First-principles data

| crystal | space group | case | theory | volume [Å³ per atom] | experiment |
|---|---|---|---|---|---|
| delafossite copper tantalum nitride | - | +0.8% biaxial strain in the (10-10) plane | PET-OMAD-S (machine-learned potential) | 12 | unstrained CuTaN2 (R-3m): volume = 12.38 Å³/atom (293 K, diffraction) |
| tetragonal AlInCu2Te4 | I-4, no. 82 | -2.4% uniaxial strain along [110] | PBEsol | 28 | - |
| rhombohedral CdK2Se2O6 | R-3m, no. 166 | -1% biaxial strain in the (0001) plane | PET-OMat-S (machine-learned potential) | 17 | unstrained CdK2Se2O6 (R-3m): volume = 16.14 Å³/atom (298 K, diffraction) |
| cubic silica (SiO2) | Fd-3m, no. 227 | +1% biaxial strain in the (111) plane | PET-OMAD-S+D3(BJ) (machine-learned potential) | 17 | unstrained SiO2 (Fd-3m): volume = 15.04 Å³/atom (diffraction) |
| tetragonal tantalum arsenide (TaAs) | I4_1md, no. 109 | -3% biaxial strain in the (110) plane | r2SCAN | 17 | - |
| orthorhombic Ta2NbTiSi8 | C222, no. 21 | -2.4% biaxial strain in the (010) plane | PBE | 14 | - |
| monoclinic Tl3AsSe2S | Cm, no. 8 | - | SevenNet-l3i5 (machine-learned potential) | 31 | - |
| trigonal InSc4BAs6 | P3m1, no. 156 | - | PET-OMat-S (machine-learned potential) | 25 | - |
| tetragonal Ni6FeMn | P4/mmm, no. 123 | +1.5% biaxial strain in the (100) plane | MEAM (force field) | 11 | - |
| hexagonal Cd2Ca | P6/mmm, no. 191 | - | r2SCAN | 26 | - |
| α-BiLi | - | - | WC | 23 | - |
| gamma-CuTi-type AgTi | - | - | PET-MAD-S 1.6 (machine-learned potential) | 17 | AgTi (P4/mmm): volume = 17.17 Å³/atom (diffraction) |
| orthorhombic RuSbAs | Pmn2_1, no. 31 | -2% biaxial strain in the (010) plane | PET-OMat-S (machine-learned potential) | 19 | - |
| rhombohedral Cd2SeTe | R-3m, no. 166 | - | PET-OMat-S (machine-learned potential) | 26 | - |
| trigonal Co2Ag14O9 | P-3, no. 147 | - | PBE+U | 15 | - |
| tetragonal PbSnBa2O6 | P4/mmm, no. 123 | at 4 GPa | SevenNet-0 (machine-learned potential) | 15 | - |
| cubic NiFe | Pm-3m, no. 221 | - | PBEsol | 11 | NiFe (P4/mmm): volume = 11.49 Å³/atom (diffraction) |
| trigonal MgCdSSe | P3m1, no. 156 | +1% uniaxial strain along [1-100] | LDA | 25 | - |
| monoclinic Zn5Mg3S8 | Pm, no. 6 | - | PET-OMAD-S (machine-learned potential) | 20 | - |
| monoclinic PbIn3Ag3Sb | Pm, no. 6 | - | r2SCAN | 25 | - |
| orthorhombic MgLi2 | Cmcm, no. 63 | - | LDA | 19 | - |
| hexagonal molybdenum phosphide (MoP) | P6_3/mmc, no. 194 | - | r2SCAN | 14 | MoP (P-6m2): volume = 14.35 Å³/atom (diffraction) |
| orthorhombic WVO5 | Pmm2, no. 25 | +1.5% biaxial strain in the (001) plane | PBE | 13 | - |
| hexagonal GaInLa | P-6m2, no. 187 | -0.75% biaxial strain in the (10-10) plane | PET-OMat-S (machine-learned potential) | 27 | - |